Calculated properties

formula & space group & system & theory & result & observed \\
\hline
Na$_2$HfO$_3$ & C2/m, #12 & - & r2SCAN+rVV10 & bulk elastic modulus 98 GPa & - \\
cubic ZrC & - & - & r²SCAN & ΔH$_f$ -1.00 eV per atom & formation enthalpy = -44 kcal/mol (NaCl type, 298 K) \\
Cs$_4$KAu$_4$Br & P4/mmm, #123 & - & r2SCAN+rVV10 & total magnetic moment per atom 0.00 μB per atom & - \\
NaGaO$_2$ & R$\bar{3}$m, #166 & - & r2SCAN+rVV10 & ΔH$_f$ -2.10 eV per atom & - \\
Ca2Cu2Ga & Immm & (211) surface & GGA-PBEsol & vacuum work function 3.27 eV & - \\
Al3AsP2 & Cmc21 & interstitial H & the study of a defect (r2SCAN+rVV10, against HSE06's band edges) & ΔH$_f$ of the defect at E$_F$ = E$_{VBM}$ + E$_g$/2 in its most favorable growth limit 1.97 eV & - \\
NiTa$_2$O$_6$ & Pbcn, #60 & neutral O monovacancy & r2SCAN+U & total magnetic moment difference (cell with one vacancy minus perfect cell) 0.64 μ_B & - \\
Ni3Pd2Ga10 & R-3m & (0001) surface, no spin & r²SCAN & surface energy per unit area 1.01 J m⁻² & - \\
Tl2La4O4Te3 & I4/mmm & - & r²SCAN & total magnetic moment per atom 0.00 μB per atom & - \\
Sr$_4$Sb$_6$O$_{19}$ & Pn$\bar{3}$, #201 & - & r²SCAN & volume 14.5 Å³ per atom & - \\
CdBeTe$_2$ & Cc, #9 & - & HSE06 & theoretical minimum vertical gap between the valence and conduction bands 2.72 eV & - \\
Ba2LuScH2O4 & P3121 & - & PBEsol ΔSCF, scaled to measurement & estimated energy of the first Ce³⁺ 4f–5d absorption band 2.04 eV & - \\